DFT results

Within PBEsol, a (010)-oriented orthorhombic CsPbBr3 surface (6.8 Å film) is found to have an electron affinity (EA) of 2.43 eV.
a (100)-oriented theta-Al2O3 surface (5.8 Å film) was studied in PBE, where its surface energy σ equals 0.56 J/m^2. Experiment gives Al2O3 (phase not stated) a mean surface energy of 0.905 J/m² (polycrystal).
a (0001)-oriented beta-Si3N4 surface (P6_3/m) (7.3 Å film) was studied in LDA, where its electron affinity (EA) equals 4.17 eV. As measured, Si3N4 (amorphous) has an electron affinity of 2.1 eV.
khatyrkite (Al2Cu) was studied in EAM (force field), where its V/N equals 14.7 Å³/atom. When it is measured, the volume is 14.96 Å³/atom (diffraction).
Within r2SCAN, a (100)-oriented Ni2AlAs surface (Pmn2_1) (10.6 Å film) (remark: doubtful: it includes the strain energy of another functional's geometry) is found to have a surface energy σ of 1.57 J/m^2.
AuBe5-type ZrNi5 (F-43m) was studied in r2SCAN (remark: doubtful), where its DOS within ~0.4 eV of E_F equals 0.878 states/eV per atom and its spin polarization ratio near the Fermi energy equals -48.07 %.
A two-dimensional (2D) nanosheet of GeAsSe was studied in vdW-DF-cx, where its electron affinity (EA) equals 3.65 eV.
Within r2SCAN, neutral antisite Si on the Ga sublattice in ThGaSi (I-4m2) (30-atom cell) is found to have a DOS within ~0.4 eV of E_F of 0.603 states/eV per atom.